First-principles data

Mo3Zn2GaN (Fd-3m) by DFT (r2SCAN) -> volume 12.8 Å³/atom
ZnCN2 (zinc cyanamide) (I-42d) by derived from HSE06, and from the study of self-trapping (r2SCAN, with the carrier's self-interaction removed), with any spin-orbit correction -> calculated band gap, with any spin-orbit shift, less the depth of the self-trapped hole's level 4.08 eV
CsTl3Se2 (C2/m) by DFT (r2SCAN) -> energy of formation -0.69 eV/atom
LaZn4 (I4/mmm) by r2SCAN+rVV10 -> energy of formation -0.36 eV/atom; vs experiment: LaZn4 (Cmcm): formation enthalpy = -162 kJ/mol (powder, 298 K, solution calorimetry in liquid tin)